First-principles data

We ran GW (G₀W₀@PBEsol) on monoclinic Mo4S5Se3 (Pm) (Pm-type order, 35% pairs of dissimilar atoms) (remark: doubtful: the step to a band edge, which was taken from another method's bands, may not hold here) and found that its calculated minimum direct energy gap is 1.500 eV.

When monoclinic Ga2In3N5 (Cm) is calculated with HSE06@PBE, the calculated minimum direct energy gap is 1.121 eV.

When rhombohedral Fe2MoHfSb2 (R3m) ((0001) biaxial strain, ε = +1.5%) is calculated with MS2, the calculated minimum direct energy gap is 0.656 eV.

We ran GW (G₀W₀@PBE) on B20 RuGe (P213) (remark: doubtful: the step to a band edge, which was taken from another method's bands, may not hold here) and found that its calculated minimum direct energy gap is 0.358 eV. As measured, it has a band gap of 0.15 eV (B20 cubic, ceramic, electrical resistivity).

We ran PBE0 on In2TeS (Fmmm) (+0.8% uniaxial strain along [001]) and found that its calculated minimum direct energy gap is 0.948 eV.

When orthorhombic NaOH (caustic soda) (Pbcm) is calculated with PBE0@PBE, the calculated minimum direct energy gap is 6.047 eV.

When tetragonal ZrHfBiLiO6 (I-4) is calculated with GGA-PBE, the calculated minimum direct energy gap is 2.301 eV.

We ran GGA-PBEsol on rhombohedral AlInMg3O6 (R3m) and found that its calculated minimum direct energy gap is 1.812 eV.

We ran GGA-PBE on SrAgSeCl (P4/nmm) and found that its calculated minimum direct energy gap is 1.070 eV.

We ran LDA on trigonal Ge2SbAsS5 (P3m1) and found that its calculated minimum direct energy gap is 0.460 eV.

When triclinic Sn2Zn4SiGeN8 (P1) ((001) biaxial strain, ε = -1%) is calculated with GGA-PBE, the calculated minimum direct energy gap is 1.208 eV.

When monoclinic TiHf2GeO8 (P2/m) (at the lattice parameters of Hf2SnGeO8) is calculated with HSE, the calculated minimum direct energy gap is 3.659 eV.

When tetragonal SnGeSi6 (P-42m) is calculated with PBE0@PBE, the calculated minimum direct energy gap is 1.256 eV.

We ran HSE on alpha-aluminium oxide and found that its calculated minimum direct energy gap is 7.957 eV. As measured, Al2O3 (R-3c) has a band gap of 8.8 eV.

When orthorhombic NbTaLi2O6 (Amm2) (at 20 gigapascals) is calculated with PBE0@PBE, the calculated minimum direct energy gap is 6.031 eV.

When SiZr3O8 (Pmm2) is calculated with GGA-PBE, the calculated minimum direct energy gap is 3.144 eV.

When Cr2S3 (R-3) is calculated with r²SCAN, the calculated minimum direct energy gap is 0.770 eV. When Cr2S3 (R-3) is measured, the band gap is 0.98 eV (powder, UV-Vis absorption).

We ran GW (G₀W₀@PBE) on t-zirconium oxide ((100) biaxial strain, ε = -4.5%) and found that its calculated minimum direct energy gap is 5.288 eV. In experiments on ZrO2 (tetragonal, P42/nmc), the smallest direct gap is 5.87 eV (film, nanostructure, 5 nm layers in Al2O3 nanolaminate, Al2O3 absorption subtracted, optical transmission and reflection).

When cubic RbCsTeI6 (F-43m) (+4.5% strain applied along the [001] axis) is calculated with LDA, the calculated minimum direct energy gap is 1.107 eV.

We ran GGA-PBE on monoclinic ZnGeO3 (zinc metagermanate) (C2/c) and found that its calculated minimum direct energy gap is 2.195 eV.

We ran PBE+D3 on rhombohedral CdK4P2 (R-3m) and found that its calculated minimum direct energy gap is 1.040 eV.

When GeSiN2O (Cm) is calculated with GGA-PBE, the calculated minimum direct energy gap is 3.646 eV.

We ran GGA-PBEsol on orthorhombic ZrHfCaBaO6 (Pmmm) and found that its calculated minimum direct energy gap is 3.428 eV.

We ran HSE on SnSe2 (I-42d) and found that its calculated minimum direct energy gap is 2.200 eV. Experiment gives SnSe2 (P-3m1) a smallest direct gap of 1.62 eV (optical measurement).

We ran HSE06@PBE on tetragonal RbN3 (rubidium azide) (P4/mmm) and found that its calculated minimum direct energy gap is 4.963 eV.

We ran PBE+U on CsLiNiF6 (F-43m) and found that its calculated minimum direct energy gap is 2.589 eV.

When orthorhombic CdSSe4 (Pmn21) is calculated with PBE0@PBE, the calculated minimum direct energy gap is 2.120 eV.

When RbLaF4 (R-3m) (+1.6% biaxial strain in the (0001) plane) is calculated with PBE0@PBE (remark: doubtful: the result may have an error that comes from the set-up or the analysis), the calculated minimum direct energy gap is 11.66 eV.

We ran GGA-PBEsol on orthorhombic SnHfPb2O6 (Pmm2) ([100] axis strained by +1.6%, remaining dimensions unchanged) and found that its calculated minimum direct energy gap is 2.325 eV.

We ran GGA-PBE on orthorhombic LiFePO4 (lithium ferrophosphate) (Fdd2) (AFM, alternating (001) planes) and found that its calculated minimum direct energy gap is 0.236 eV.

When a free-standing 2D crystal of ZrHfS4 (uniaxially strained in-plane by +1%, normal to a shortest lattice vector) is calculated with GLLB-SC, the calculated minimum direct energy gap is 2.429 eV.

We ran LDA on Cu4In3GaO8 (P2/m) (+1% uniaxial strain along [100]) and found that its calculated minimum direct energy gap is 0.304 eV.